Calculated properties

Formula & Space group & System & experimental value & Functional & Remark & Result \\
\hline
ZnSnBi2 & R3m & - & - & GGA-PBE & - & density of states within about 0.2 eV of the Fermi energy 0.178 states/eV per atom; average v$_{F}$ 5.658 10⁵ m/s \\
GeSSe & P3m1, No. 156 & - & - & LDA & doubtful: it includes the strain energy of another functional's geometry & heat of formation -0.22 eV/atom \\
PbCl2-type BaBr$_{2}$ & - & - & - & GGA-PBEsol & - & static dielectric constant ε$_{0}$ 10.9 \\
Cr$_{3}$NiPb$_{4}$ & P$\bar{3}$m1, No. 164 & - & - & r²SCAN & - & density of states within about 0.2 eV of the Fermi energy 0.617 states/eV per atom; spin polarization P close to the Fermi level -9.42 %; largest local spin magnetic moment μ$_{spin}$ 3.836 μB \\
Sn2GeSe6 & P-31m & +1.2% biaxial strain in the (0001) plane & - & PBEsol+D3 & - & calculated minimum direct energy gap 0.607 eV \\
15R-ZnS & - & shear strain of +1.12% between the [1$\bar{1}$00] and [0001] directions & unstrained ZnS (hexagonal (C6v)): electron mass = 0.28 m_e (single crystal) & GGA-PBEsol & - & electron effective mass m* 0.17 m0 \\
cubic double perovskite Sr$_{2}$ZnMoO$_{6}$ & - & (110) plane strained biaxially by -3% & - & LAK & doubtful & electron effective mass m* 1.68 m0 \\
wurtzite AlN & P6$_{3}$mc, No. 186 & - & band gap = 6.2 eV (2H, 300 K) & GW (G0W0 from PBE) & - & calculated bandgap energy 5.64 eV \\
NbW$_{3}$S$_{8}$ & Pmm2, No. 25 & -2.4% uniaxial strain parallel to [001] & - & GFN1-xTB (tight binding) & - & calculated bandgap energy 0.00 eV \\
WMo$_{2}$S$_{4}$Se$_{2}$ & Cm, No. 8 & +0.75% uniaxial strain parallel to [010] & - & PBE+D3(BJ) & doubtful & electron effective mass m* 0.58 m0 \\
RuCo$_{2}$NiSi$_{8}$ & Cmmm, No. 65 & P = 2.5 GPa & - & GFN1-xTB (tight binding) & - & V/N 14.5 A^3/atom \\
LaLu$_{2}$ScO$_{6}$ & P3m1, No. 156 & - & - & HSEsol & - & calculated bandgap energy 5.15 eV \\
KF & Fm$\bar{3}$m, No. 225 & - & volume = 19.11 Å³/atom (diffraction) & PBEsol+D3(BJ) & - & V/N 17.8 A^3/atom \\
Pb$_{2}$ZrTiO$_{6}$ & Amm2, No. 38 & (001) plane strained biaxially by +1.5% & - & GGA-PBEsol & - & length of lattice vector a 8.053 Å; b 5.857 Å; lattice constant c 5.862 Å; theoretical density 7.801 g/cm^3; mean nearest-neighbour (NN) spacing 2.018 Å; distance from lead to the closest atom in its first coordination shell 2.368 Å \\
FeSbI & Pmn2$_{1}$, No. 31 & - & - & SevenNet-0 (machine-learned potential) & doubtful: it relaxed to a cell whose proportions differ from the given one's by over 8% & heat of formation 0.09 eV/atom \\
RuCoNi$_{2}$Si$_{8}$ & Cmmm, No. 65 & - & - & PET-OMat-S (machine-learned potential) & - & V/N 13.7 A^3/atom \\
wurtzite InSb & P63mc & - & InSb (F-43m): volume = 33.98 Å³/atom (diffraction) & SCAN & - & V/N 34.7 A^3/atom \\
half-Heusler NbCoSb & - & +2.4% biaxial strain parallel to (001), zero out-of-plane strain & - & LDA & - & average v$_{F}$ 1.988 10⁵ m/s; strain energy per atom 24.41 meV per atom; average in-plane normal stress (+ tensile, − compressive) 9.014 GPa \\
Li2Cd5 & P4/mbm & on the lattice of Li2Sn5 & - & r²SCAN & - & mean nearest-neighbour (NN) spacing 3.071 Å; mean distance between the cadmium site and the 10 closest atoms 3.130 Å \\
YAgMg & P$\bar{6}$2m, No. 189 & - & - & r²SCAN & - & elastic stiffness c33 74.57 GPa; elastic stiffness c44 20.20 GPa; Poisson's ratio (Hill) 0.357; polycrystalline P-wave velocity 3.812 km s⁻¹; polycrystalline transverse sound velocity 1.800 km s⁻¹; Debye temperature derived from elastic moduli 210.6 K \\
ZnSnN$_{2}$ & R$\bar{3}$m, No. 166 & at the lattice parameters of ZnGeN$_{2}$ & - & LDA & - & calculated minimum direct energy gap 1.431 eV \\
AlB$_{3}$N$_{4}$ & Imm2, No. 44 & - & - & PET-OMat-S (machine-learned potential) & doubtful: it includes the strain energy of another functional's geometry & heat of formation -0.88 eV/atom \\
PtSSe & - & sheet, +2% biaxial strain in its plane & - & PW91 & doubtful & ionization energy 6.37 eV \\
HfSi$_{3}$C$_{2}$Ge$_{2}$ & Pm, No. 6 & - & - & GGA-PBE & - & V/N 15.3 A^3/atom \\